Calculated properties

Br₂Pb in No. 62, -1% uniaxial strain parallel to [100] | r²SCAN+rVV10 | mean atomic volume: 35.5 Å^3/atom
Ge₂HfPt in No. 31, (001) in-plane biaxial strain of -2% | r2SCAN meta-GGA | mean atomic volume: 17.5 Å^3/atom
ZnCdGa4O8 in F-43m | DFT (PBEsol) | mean atomic volume: 11.0 Å^3/atom
NiO in No. 166 | DFT (PBEsol) | mean atomic volume: 8.8 Å^3/atom; vs experimental value: NiO (Fm-3m): volume = 9.08 Å³/atom (diffraction)
ordered In₀.₅Ga₀.₅N in No. 156, (0001) in-plane biaxial strain of +2% | GFN1-xTB (tight binding) | mean atomic volume: 15.4 Å^3/atom
ordered Sc₀.₂₅Al₀.₇₅N in No. 215 | DFT-LDA | mean atomic volume: 11.0 Å^3/atom
Al₈Co₃Cu₃Pt₂ in No. 25, (001) in-plane biaxial strain of +1.2% | DFT (PBEsol) | mean atomic volume: 12.7 Å^3/atom
full-Heusler Fe₂SnTi, (001) in-plane biaxial strain of -1% | DFT (PBE) | mean atomic volume: 13.6 Å^3/atom; vs experimental value: unstrained Fe2SnTi (Fm-3m): volume = 13.96 Å³/atom (diffraction)
Li₇O₆Ta in No. 146, (0001) in-plane biaxial strain of +0.5% | DFT (PBE) | mean atomic volume: 9.5 Å^3/atom
FeSi-type RuSi in P213, +3.6% biaxial strain in the (001) plane | DFT (PBEsol) | mean atomic volume: 13.4 Å^3/atom
ordered Sn₀.₃Ge₀.₄Si₀.₃ in No. 8 | DFT (PBE) | mean atomic volume: 26.2 Å^3/atom
BTi in No. 62, (001) in-plane biaxial strain of +1% | PET-MAD-S 1.6 (machine-learned potential) | mean atomic volume: 10.8 Å^3/atom; vs experimental value: unstrained BTi (Pnma): volume = 10.67 Å³/atom (diffraction)
SnSiGe2 in R3m | DFT (PBEsol) | mean atomic volume: 24.8 Å^3/atom
Cd2STe in R-3m | DFT (PBEsol) | mean atomic volume: 23.3 Å^3/atom
21R-CSi, -1% uniaxial strain parallel to [11̄00] | EDIP (force field) | mean atomic volume: 10.3 Å^3/atom; vs experimental value: unstrained CSi (P3m1): volume = 10.34 Å³/atom (diffraction)
AgAsClNi in No. 160 | DFT (PBEsol) | mean atomic volume: 17.4 Å^3/atom
TiCo2Al in P4/mmm | SevenNet-0 (machine-learned potential) | mean atomic volume: 12.3 Å^3/atom
NbNi₄Si₄Zr in No. 65 | MACE-MPA-0 (machine-learned potential) | mean atomic volume: 13.3 Å^3/atom
ordered Ga₀.₇₅Al₀.₂₅N in No. 8 | DFT-LDA | mean atomic volume: 11.0 Å^3/atom
AlAsIn₂Sb₂ in No. 156, pressure: 2 GPa | SevenNet-l3i5+D3(BJ) (machine-learned potential) | mean atomic volume: 29.8 Å^3/atom
ScAl2BN4 in P3m1 | DFT (PBE) | mean atomic volume: 10.5 Å^3/atom
MnS in No. 194 | PET-OMat-S (machine-learned potential) | mean atomic volume: 15.1 Å^3/atom; vs experimental value: MnS (F-43m): volume = 21.95 Å³/atom (diffraction)
CGe₂Si₉ in No. 156, (0001) in-plane biaxial strain of +1.6% | DFT (PBEsol) | mean atomic volume: 19.5 Å^3/atom
Al₃CuNb₂Ru₄ in No. 38, (010) in-plane biaxial strain of +0.8% | PET-MAD-S 1.6 (machine-learned potential) | mean atomic volume: 14.5 Å^3/atom
Co₃CuNi₄ in No. 99, -2% uniaxial strain parallel to [100] | PET-OMat-S (machine-learned potential) | mean atomic volume: 10.8 Å^3/atom
CoFe2Ni in P4mm | DFT (PBE) | mean atomic volume: 11.3 Å^3/atom
ordered ZnS₀.₅Se₀.₂₅Te₀.₂₅ in No. 25, (010) in-plane biaxial strain of -1% | TPSS | mean atomic volume: 22.3 Å^3/atom
CuNa₃O₃ in No. 136, (110) in-plane biaxial strain of +0.75% | SevenNet-0 (machine-learned potential) | mean atomic volume: 13.9 Å^3/atom; vs experimental value: unstrained CuNa3O3 (Cmce): volume = 12.85 Å³/atom (diffraction)
inverse perovskite OPbSr₃ | DFT (PBEsol) | mean atomic volume: 26.8 Å^3/atom; vs experimental value: volume = 27.32 Å³/atom (diffraction)
MgZn3O4 in Cm | rigid-ion Morse (force field) | mean atomic volume: 11.7 Å^3/atom
HfTiN2 in P3m1, -0.5% uniaxial strain along [1-100] | DFT (PBEsol) | mean atomic volume: 10.3 Å^3/atom
Ga4PAsSb2 in Cm, -1% biaxial strain in the (001) plane | DFT (PBE) | mean atomic volume: 25.6 Å^3/atom